[r2SCAN+rVV10] In4SnTe4 (space group I-4): theoretical energy gap = 0.99 eV
[DFT (r2SCAN)] molybdic anhydride (space group P2_1): G = 42 GPa, Young's modulus (Y) = 89 GPa
[r2SCAN+D4] (CO2)(BF3)(CF4)(ClO2F)2 (space group C2): ρ = 2.04 g/cc
[DFT (r2SCAN)] LuCuTe2 (space group R3m): average volume per atom = 28.0 Å^3/atom
[isotropic Eliashberg theory in r2SCAN] CuBe (space group R-3m), spin-orbit: if heavy: isotropic Eliashberg T_c (r2SCAN, SOC-corrected where applicable) = 0.5 K
[DFT-PBEsol] Ti2Nb6B (space group Cmcm), (131) surface plane: E_surf = 2.40 J/m²
[DFT (r2SCAN)] ZnCr2N3 (space group Immm): ρ = 6.41 g/cc, E_compound − E_competing phases = 176 meV per atom, cohesive energy E_c = 4.23 eV per atom, DOS(E_F) = 0.50 per eV per atom
[PBEsol, with independent particles] Re2AgB3 (space group P-3m1), gap: HSE06: film thickness required to reach an optical density of 3 at 193 nm = 48 nm, film n at 193 nm = 1.95, imaginary refractive index k of the film at 193 nm = 2.19
[hybrid DFT (HSE06)] BaLa2GeTe2 (space group P-3m1): theoretical energy gap = 0.30 eV
[hybrid DFT (HSE06)] Li2CuVS4 (space group P-42m): theoretical smallest valence-to-conduction band separation at the same k-point = 2.66 eV
[phonons at Γ and the response to a field (r2SCAN+rVV10)] Li5SrMgBi2Sb (space group R3m), temperature: 600, bands: hse06, carriers: holes, doping: 19: AMSET input static dielectric constant ε_0 = 20.1, effective POP energy = 25 meV
[DFT (r2SCAN)] CaMg3Ti4O12 (space group R3): r2SCAN-calculated ε_inf = 4.40
[hybrid DFT (HSE06)] KGa3Al2SnP6 (space group R3m): total magnetic moment per atom = 0.00 Bohr magnetons per atom
[isotropic Eliashberg theory in r2SCAN] Y2ZrBeB5 (space group P-6m2), spin-orbit: if heavy: isotropic Eliashberg T_c (r2SCAN, SOC-corrected where applicable) = 3.1 K
[HSE06, on the structure from r2SCAN+rVV10, of the electrons alone, at long wavelengths] tin(II) oxide (space group P31c): optical birefringence from the HSE06 hybrid functional = 0.030, n (HSE06) = 2.638 [measured: SnO (P4/nmm): refractive index 2.78 (at 589 nm)]
[DFT (r2SCAN)] CsGaOCl2 (space group Pbcm), (010) surface plane: ionisation energy = 6.64 eV
[vdW-DF-cx] Ta3WS8 (space group Imm2): ρ = 7.39 g/cc, E_compound − E_competing phases = 8 meV per atom, DOS(E_F) = 0.57 per eV per atom
[r2SCAN+rVV10] ordered In0.5Al0.5Sb (space group P-4m2): ρ = 5.04 g/cc, E_compound − E_competing phases = 8 meV per atom, cohesive energy E_c = 3.21 eV per atom
[r2SCAN+rVV10] HgZnBe2Te4 (space group Pc): total magnetic moment per atom = 0.00 Bohr magnetons per atom
[r2SCAN+U] Na2V3O7 (space group P-3): average volume per atom = 13.5 Å^3/atom [measured: Na2V3O7 (P31c): volume 13.60 Å³/atom (diffraction)]
[DFT (r2SCAN)] Mg3Rh4Al (space group I4_1/amd): ρ = 7.44 g/cc, E_compound − E_competing phases = -1 meV per atom, cohesive energy E_c = 4.49 eV per atom, DOS(E_F) = 0.38 per eV per atom
[hybrid DFT (HSE06)] KReO4 (space group I41/a): theoretical smallest valence-to-conduction band separation at the same k-point = 5.62 eV, theoretical band-gap energy (incl. SOC) = 5.58 eV
[phonons at Γ and the response to a field (r2SCAN+rVV10)] NaAgIn2Se4 (space group P2/m): AMSET input static dielectric constant ε_0 = 24.2, effective POP energy = 20 meV
[r2SCAN+rVV10] CdGa2SnP4 (space group I-4), temperature: 300: r2SCAN-BTE phonon thermal conductivity at 300 K, maximised over all directions = 27.55 W/(m·K), average LTC at 300 K excluding isotope scattering, from r2SCAN Boltzmann transport calculations = 28.69 W/(m·K), 4-phonon to total scattering rate ratio for heat-carrying modes (phonon BTE, r2SCAN, 300 K) = 13.9 %, phonon MFP at 50% of cumulative κ_L at 300 K from the Boltzmann transport equation with r2SCAN = 396.8 nm, lattice thermal conductivity along the a axis at 300 K from the Boltzmann transport equation with r2SCAN = 27.55 W/(m·K), b-axis κ_l at T = 300 K obtained by solving the BTE with the r²SCAN functional = 27.55 W/(m·K)
[r2SCAN, an upper bound] Bi2ZnTiO6 (space group Pc): polar well depth = 33.0 meV per atom, polarization switching barrier = 103.5 meV per atom
[hybrid DFT (HSE06)] TiGe2O6 (space group C2/c): theoretical smallest valence-to-conduction band separation at the same k-point = 5.20 eV, theoretical band-gap energy (incl. SOC) = 5.13 eV
[r2SCAN+rVV10] CaP4 (space group P4_12_12): theoretical smallest valence-to-conduction band separation at the same k-point = 1.55 eV
[DFT (r2SCAN)] Y4InS3 (space group Pm-3m): total magnetic moment per atom = 0.00 Bohr magnetons per atom
[hybrid DFT (HSE06)] LiMgCdInTe4 (space group I-4): theoretical energy gap = 2.31 eV
[HSE06 with spin-orbit coupling where it matters, at 300 K] ZrNH (space group F-43m): m*_DOS,h (HSE06) = 4.83 m0
[DFT (r2SCAN)] Cd2GeSiP4 (space group I-4): ρ = 4.28 g/cc, E_compound − E_competing phases = -1 meV per atom, cohesive energy E_c = 3.26 eV per atom
[DFT (r2SCAN)] P-phase sodium metaniobate: total magnetic moment per atom = 0.00 Bohr magnetons per atom